First-principles data

When Ga2AlSbAs2 [Cm] ((001)-plane biaxial strain: +1%) is calculated with SCAN, the theoretical smallest direct gap is 0.698 eV.

When LaLuGa2O6 [I-42m] is calculated with r²SCAN+rVV10, the hole conductivity effective mass (directional harmonic mean) is 0.961 m₀.

We ran PBE on Ni2InSn [Fm-3m] (+2% biaxial (001) strain at constant perpendicular cell length) and found that its near-Fermi-level density of states (DOS, window half-width ≈ 0.2 eV) is 0.368 states/eV per atom, its average v_F is 7.203 10⁵ m/s, its strain energy E_s is 7.508 meV/atom and its half-trace of the in-plane stress tensor (compression negative) is 4.332 GPa.

We ran PBE on RuAl [P-6m2] (in the CoAl lattice) and found that its near-Fermi-level density of states (DOS, window half-width ≈ 0.2 eV) is 0.519 states/eV per atom and its average v_F is 6.261 10⁵ m/s.

When Cr2Zr2C3Si [P3m1] is calculated with SevenNet-0 (machine-learned potential), the C44 is 125.1 GPa, the Hill-averaged Poisson ratio is 0.329, the longitudinal sound velocity v_l (polycrystalline) is 7.388 km s⁻¹, the shear sound speed (polycrystalline) is 3.733 km s⁻¹ and the θ_D from the mean sound velocity is 543.0 K.

When Pb2HgGa2O6 [R-3m] is calculated with PBEsol, the theoretical smallest direct gap is 1.357 eV.

When LiAlBr4 [P-4m2] is calculated with GW (G0W0 from LDA), the theoretical E_gap is 1.64 eV.

When FeSi-type RuSi [P213] is calculated with LDA, the theoretical smallest direct gap is 0.314 eV. As measured, RuSi (P213) has a band gap of 0.26 eV (electrical transport).

When shandite Co3Sn2S2 (NSP calculation) is calculated with PBE+D2, the near-Fermi-level density of states (DOS, window half-width ≈ 0.4 eV) is 0.580 states/eV per atom.

When TaVO5 [P2_1/m] is calculated with SCAN, the theoretical smallest direct gap is 1.974 eV.

When ordered Ba0.5Ca0.5WO4 [I-4] (under an applied pressure of 15 GPa) is calculated with PET-OMat-S (machine-learned potential), the atomic volume is 13.2 Å³ per atom.

We ran PBEsol on Ga6P2AsSb3 [P3m1] (+1.5% shear strain between [0001] and [11-20]) and found that its strain energy E_s is 0.558 meV/atom and its tangential stress is 0.489 GPa.

When ordered Si0.5Ge0.5 [P6_3/mmc] is calculated with PET-OMAD-S (machine-learned potential), the K_0 is 77 GPa.

When ordered Ga0.25Al0.75P0.5As0.5 [Pm] (ε = +2.4% along [001], all other strain components zero) is calculated with PBEsol (remark: doubtful), the static relative permittivity is 12.1.

We ran r2SCAN on HfZrO4 [P-4m2] (-1.5% biaxial strain in the (100) plane) and found that its frequency of the lowest Γ-point optical mode (negative values denote imaginary frequencies) is 52.95 1/cm, its ε_∞ (isotropic average) is 4.934 and its mean long-wavelength refractive index is 2.221.

We ran PBE on spinel TiS2 ((001)-plane biaxial strain: +2.25%) and found that its atomic volume is 20.2 Å³ per atom. In experiments on unstrained TiS2 (C2/m), the volume is 39.12 Å³/atom (diffraction).